compound & space group & case & functional & remark & volume [Å³ per atom] & experiment \\
\hline
Rh3Ag2Sb & P-3m1 & - & hybrid DFT (HSE06) & - & 16 & - \\
Cd1 Cl6 Cs1 Tl1 & P312 & - & MACE-MPA-0 (machine-learned potential) & - & 37 & - \\
Cu8 O1 Se3 & F-43m & - & DFT (r2SCAN) & - & 20 & - \\
Al5As3Se3 & Pmm2 & - & DFT (r2SCAN) & - & 24 & - \\
VFeSb & F-43m & - & DFT (PBEsol) & - & 16 & - \\
Cr1 Pb3 Se1 Te3 & R3m & - & SevenNet-l3i5 (machine-learned potential) & - & 31 & - \\
ordered PtSe1.2Te0.8 & P3m1 & at 2 GPa & rVV10 & - & 23 & - \\
Cu1 Ge2 Hf1 Pd1 & I-4m2 & - & BEEF-vdW & - & 16 & - \\
Au4 Nb1 & I4/m & - & PET-OMat-S (machine-learned potential) & - & 18 & - \\
Al1 C2 Mg1 W4 & P-6m2 & - & DFT (PBEsol) & - & 14 & - \\
Cd1 Na2 S3 Se1 Sn1 & P1 & - & DFT (r2SCAN) & - & 28 & - \\
Be1 Mg1 P4 Pb2 & I-4 & - & DFT (r2SCAN) & - & 24 & - \\
ordered Sn0.4Ge0.6Se0.2Te0.8 & R3m & (11-20) plane strained biaxially by -0.8% & rev-vdW-DF2 & - & 29 & - \\
Ag1 Al1 Se1 Si1 Te3 & P1 & - & DFT (PBEsol) & - & 28 & - \\
S2 Sc3 & R-3m & - & BEEF-vdW & - & 20 & - \\
As1 B1 Ga1 N1 & P-6m2 & - & rev-vdW-DF2 & - & 16 & - \\
Ir2PdZn3 & Cmmm & - & DFT-LDA & - & 13 & - \\
Al2 Si1 Zr1 & Cmcm & - & SCAN+rVV10 & - & 17 & - \\
open-framework Si (Si24) & Cmcm & -0.8% uniaxial strain along [010] & SevenNet-l3i5 (machine-learned potential) & - & 22 & unstrained Si (Fd-3m): volume = 20.02 Å³/atom (300 K, diffraction) \\
NbCuZn2 & P4/mmm & - & vdW-DF-C09 & - & 14 & - \\
spinel Ni2GeO4 & - & (001) plane strained biaxially by +1% & rigid-ion Morse (force field) & - & 10 & - \\
ordered Sn0.5Ge1.5C & P3m1 & - & hybrid DFT (HSE06) & - & 17 & - \\
CeFeGe3 & I4mm & - & PET-OMat-S (machine-learned potential) & - & 18 & - \\
Ca3S2Te & P-3m1 & -1.5% biaxial strain in the (0001) plane & DFT (r2SCAN) & - & 26 & - \\
Cl1 I2 K3 & P-3m1 & - & DFT (PBEsol) & - & 38 & - \\
Cd3STe2 & C2 & - & DFT (r2SCAN) & - & 28 & - \\
PtSn2S3Se3 & P3m1 & - & DFT-LDA & doubtful: it relaxed to a cell whose proportions differ from the given one's by over 8% & 21 & - \\
Sc2NbB6 & P6/mmm & - & DFT (r2SCAN) & - & 10 & - \\
Ca1 F6 K1 Y1 & P-6 & - & PET-MAD-S 1.6 (machine-learned potential) & - & 13 & - \\
Cu1 La1 Si3 & I4mm & - & PET-MAD-S 1.6 (machine-learned potential) & - & 17 & - \\
As1 Mg1 P1 Sn1 & I212121 & - & WC & - & 26 & - \\
beta-cristobalite SiO2 & I-42d & - & Tersoff (force field) & - & 16 & SiO2 (P3221): volume = 12.57 Å³/atom (diffraction) \\